Benchmark for quadruple perovskite Cu3Mn4ThO12

Curie temperature
- calculated, r2SCAN: 530 K
- expt.: 430 K
- expt.: 450 K (CaCu3Mn4O12 type, approximate)

Net moment
- calculated, r2SCAN: 0.55 μB/atom
- calculated, r²SCAN+U: 0.55 μB/atom
- calculated, PBE+U: 0.553 μB/atom
- expt.: 0.45 μB (saturation moment per atom)

Volume
- calculated, PBE+U: 10.4 Å³/atom
- calculated, r2SCAN: 9.87 Å³/atom
- calculated, r²SCAN+U: 9.98 Å³/atom
- expt.: 9.96 Å³/atom (diffraction)